Computed values

Zr2Y (space group R-3m) by DFT-PBEsol => density of states within about 0.2 eV of the Fermi level 1.364 states/eV per atom, mean Fermi velocity 2.783 10⁵ m/s
tetragonal Fe2Pt3Ni3 (space group P4mm), -0.75% biaxial strain in the (001) plane by DFT-PBEsol => density of states within about 0.2 eV of the Fermi level 0.910 states/eV per atom, spin polarisation near the Fermi level -56.54 %, largest spin moment on one atom 3.014 μB, energy relative to the unstrained cell 1.391 meV/atom, mean in-plane stress, positive in tension -2.331 GPa
tetragonal HfVO4 (space group P4/mmm) by DFT (LDA) => density of states within about 0.2 eV of the Fermi level 0.425 states/eV per atom, spin polarisation near the Fermi level 100 %, largest spin moment on one atom 1.048 μB
orthorhombic SnGeC (space group Imm2) by SCAN => density of states within about 0.2 eV of the Fermi level 0.300 states/eV per atom
tetragonal SrAg2Si2 (space group I4/mmm) by DFT (LDA) => density of states within about 0.2 eV of the Fermi level 0.283 states/eV per atom
orthorhombic AgIn3 (space group Immm) by r2SCAN+rVV10 => density of states within about 0.2 eV of the Fermi level 0.368 states/eV per atom
V4NbC5 (space group I4/mmm) by DFT-PBE => density of states within about 0.2 eV of the Fermi level 0.564 states/eV per atom
NaPAsI (space group Pmm2), on the lattice of AgPAsI by r2SCAN+rVV10 => density of states within about 0.2 eV of the Fermi level 0.270 states/eV per atom, mean Fermi velocity 7.717 10⁵ m/s
NbTi2MoN4 (space group P4/mmm) by DFT-r2SCAN => density of states within about 0.2 eV of the Fermi level 0.520 states/eV per atom
cubic K2TaCl6 (space group Fm-3m) by DFT-PBE => density of states within about 0.2 eV of the Fermi level 0.702 states/eV per atom
cubic MnFeCo6 (space group Fm-3m) by DFT-PBE => density of states within about 0.2 eV of the Fermi level 1.441 states/eV per atom, spin polarisation near the Fermi level -18.81 %, shear modulus (Hill average) 80.93 GPa, Young's modulus (Hill average) 206.0 GPa, elastic constant C11 206.6 GPa, elastic constant C12 123.5 GPa
cubic W6AlSi (space group Pm-3) by DFT (LDA) => density of states within about 0.2 eV of the Fermi level 0.460 states/eV per atom
orthorhombic PbSiCSn (space group Pmm2), +2% uniaxial strain along [010], other dimensions held by rev-vdW-DF2 => density of states within about 0.2 eV of the Fermi level 0.279 states/eV per atom, mean Fermi velocity 8.578 10⁵ m/s, uniaxial stress, positive in tension 1.634 GPa
tetragonal KNaTa2S6 (space group P4/mmm), at 8 GPa by DFT (LDA) (remark: doubtful) => density of states within about 0.2 eV of the Fermi level 0.293 states/eV per atom
monoclinic MnFe2Co (space group P2/m), -1% biaxial strain in the (001) plane by DFT-PBE => density of states within about 0.2 eV of the Fermi level 1.258 states/eV per atom, spin polarisation near the Fermi level 33.17 %, largest spin moment on one atom 2.280 μB, energy relative to the unstrained cell 2.337 meV/atom, mean in-plane stress, positive in tension -3.328 GPa
orthorhombic Ti4CN3 (space group Cmmm) by DFT-PBEsol => density of states within about 0.2 eV of the Fermi level 0.357 states/eV per atom
trigonal WSnS4 (space group P3m1) by rVV10 => density of states within about 0.2 eV of the Fermi level 0.262 states/eV per atom
cubic RuAl (space group P213), on the lattice of RuSi by DFT-PBE => density of states within about 0.2 eV of the Fermi level 0.679 states/eV per atom
tetragonal AgCuZn2 (space group P4/mmm) by DFT-PBE => density of states within about 0.2 eV of the Fermi level 0.255 states/eV per atom, mean Fermi velocity 11.97 10⁵ m/s
Fe2AlB2 MAB phase by DFT-PBE => density of states within about 0.2 eV of the Fermi level 0.389 states/eV per atom, spin polarisation near the Fermi level -5.86 %, largest spin moment on one atom 1.357 μB [experiment: ordered moment = 1.3 μB (for Fe, at 8 K, by neutron diffraction, on a powder)]
hexagonal PdNiGe (space group P63/mmc) by DFT (LDA) => density of states within about 0.2 eV of the Fermi level 0.601 states/eV per atom
CdO, 2D sheet by DFT (LDA) => density of states within about 0.2 eV of the Fermi level 0.094 states/eV per atom
tetragonal MnFeCo3Pd3 (space group P4mm) by WC => density of states within about 0.2 eV of the Fermi level 0.952 states/eV per atom, spin polarisation near the Fermi level -62.48 %, largest spin moment on one atom 3.634 μB
tetragonal HfAgGa2 (space group P4/mmm), +1.5% biaxial strain in the (001) plane by DFT-PBEsol => density of states within about 0.2 eV of the Fermi level 0.333 states/eV per atom, mean Fermi velocity 6.927 10⁵ m/s
rhombohedral Ni3Se2 (space group R32), on the lattice of Ni3S2 by revTPSS => density of states within about 0.2 eV of the Fermi level 0.366 states/eV per atom
tetragonal Cr2Tl (space group I4/mmm), +1.5% biaxial strain in the (001) plane by DFT-PBEsol => density of states within about 0.2 eV of the Fermi level 0.955 states/eV per atom, mean Fermi velocity 2.907 10⁵ m/s, energy relative to the unstrained cell 3.808 meV/atom, mean in-plane stress, positive in tension 2.831 GPa
hcp Rh (space group P63/mmc) by SCAN => density of states within about 0.2 eV of the Fermi level 1.638 states/eV per atom
tetragonal Ba2Zr2N3F3 (space group P4mm) by DFT-PBEsol (remark: doubtful: the k-mesh, or the interpolation on it, may be too coarse) => density of states within about 0.2 eV of the Fermi level 0.142 states/eV per atom
tetragonal BaSnO2S (space group P4/mmm), at 3 GPa by DFT (LDA) (remark: doubtful) => density of states within about 0.2 eV of the Fermi level 0.091 states/eV per atom
tetragonal MnFeNi6 (space group P4/mmm), +1.6% biaxial strain in the (001) plane by DFT-PBE => density of states within about 0.2 eV of the Fermi level 0.720 states/eV per atom, spin polarisation near the Fermi level -45.18 %, largest spin moment on one atom 3.373 μB, energy relative to the unstrained cell 4.216 meV/atom, mean in-plane stress, positive in tension 3.568 GPa
trigonal Sn4C3Ge (space group P3m1) by DFT-r2SCAN => density of states within about 0.2 eV of the Fermi level 0.208 states/eV per atom
tetragonal CoNiTaSi (space group P4mm) by LAK => density of states within about 0.2 eV of the Fermi level 0.521 states/eV per atom, mean Fermi velocity 2.650 10⁵ m/s